First-principles data

orthorhombic CSe2 (Cmce) was studied in LAK, where its calculated smallest direct gap equals 2.263 eV.
Within DD-r2SCANH, monoclinic Bi2S3 (bismuth sulfide) (P2_1/m) is found to have a calculated smallest direct gap of 1.832 eV. Experimentally, Bi2S3 (Pnma) has a smallest direct gap of 1.7 eV (electrodeposited film).
Within HSE06+D3(BJ), C6Cl4O2 (P21/c) (at 1.5 GPa) is found to have a calculated smallest direct gap of 2.434 eV and a hole mass (harmonic mean over directions) of 2.262 m_e.
Ra4SrTe5 (R-3m) was studied in B1WC, where its calculated smallest direct gap equals 2.962 eV.
Within rSCAN, cubic As4GeS8 (F-43m) (under an applied pressure of 1.5 GPa) is found to have a calculated smallest direct gap of 1.653 eV.
monoclinic Mg2TaN3 (magnesium tantalum nitride) (C2/c) (-1.5% uniaxial strain parallel to [010]) was studied in HSE06, where its calculated smallest direct gap equals 3.439 eV, its hole mass (harmonic mean over directions) equals 0.587 m_e, its energy relative to the unstrained cell equals 1.019 meV/atom and its uniaxial stress, positive in tension equals -1.664 GPa.
rhombohedral Cs2Rb2KCuBi2 (R-3m) was studied in r2SCAN, where its calculated smallest direct gap equals 0.828 eV.
tetragonal Ag6GeSO8 (I4_1/amd) was studied in HSE06, where its calculated smallest direct gap equals 0.792 eV.
Within r2SCAN, tetragonal WO3 (P4/ncc) (+1.5% uniaxial strain parallel to [001]) is found to have a calculated smallest direct gap of 1.522 eV. In the lab, unstrained WO3 (P21/c) shows a smallest direct gap of 3.5 eV (direct optical gap, photoelectrochemical).
monoclinic ordered SnSe0.25S0.75 (Pm) (-3.6% equibiaxial strain in (010), other strain components zero) was studied in PBEsol (remark: doubtful: the gap is so narrow that the bands may be crossed or inverted), where its calculated smallest direct gap equals 0.373 eV. As measured, SnSe0.25S0.75 (alloy, orthorhombic, Pnma) has a smallest direct gap of 1.2 eV (film, UV-Vis transmission).
N (R-3c) was studied in DSH, where its calculated smallest direct gap equals 15.04 eV. In the lab, N2 (Pa-3) shows an optical gap of 8.5 eV (film, 6 K, VUV absorption).
triclinic C8H10BrNO (P-1) was studied in LDA, where its calculated smallest direct gap equals 2.507 eV.
triclinic BaSc2S4O12 (P-1) (in the BaSc2Se4O12 lattice) was studied in mBJ, where its calculated smallest direct gap equals 4.736 eV.
Within DD-RSH-CAM, wurtzite SiC (initial structure: wurtzite) is found to have a calculated smallest direct gap of 5.260 eV. In experiments on SiC (cubic, F-43m), the smallest direct gap is 6.0 eV (300 K).
Within HSEsol, rocksalt CdSe (sheared by +1.8% between the [110] and [001] axes) (remark: doubtful) is found to have a calculated smallest direct gap of 1.819 eV. As measured, unstrained CdSe (hexagonal, P63mc) has a band gap of 1.74 eV.
triclinic C10H15N3S8 (P1) was studied in RS-DDH, where its calculated smallest direct gap equals 3.647 eV.
orthorhombic CO2 (Cmce) (under an applied pressure of 2 GPa) was studied in rVV10, where its calculated smallest direct gap equals 7.103 eV.
Within HSE06+D3(BJ), C12H14N4O6Zn (P-1) (at 1 GPa) is found to have a calculated smallest direct gap of 4.117 eV.
Within HSE06, rhombohedral Cd5Hg2Te7 (cadmium mercury telluride) (R3m) is found to have a calculated smallest direct gap of 0.838 eV.
Within WC, cubic Be3HgS4 (beryllium mercury sulfide) (P-43m) is found to have a calculated smallest direct gap of 2.287 eV.
Within HSE12, tetragonal Li5PSe (P4/mmm) is found to have a calculated smallest direct gap of 3.088 eV.
Within LDA (VWN), a two-dimensional crystal of InS (indium sulfide) is found to have a calculated smallest direct gap of 1.707 eV.
Within HSE06, Cu2ZnSnS4 (I-4) (+2.4% biaxial strain in the (110) plane, other dimensions held) is found to have a calculated smallest direct gap of 1.381 eV.
Within HSE06, monoclinic Ta2O5 (tantalum oxide) (C2/m) (-2.4% uniaxial strain parallel to [100]) is found to have a calculated smallest direct gap of 4.713 eV. Experimentally, unstrained Ta2O5 (Amm2) has a band gap of 4.0 eV (powder, diffuse reflectance).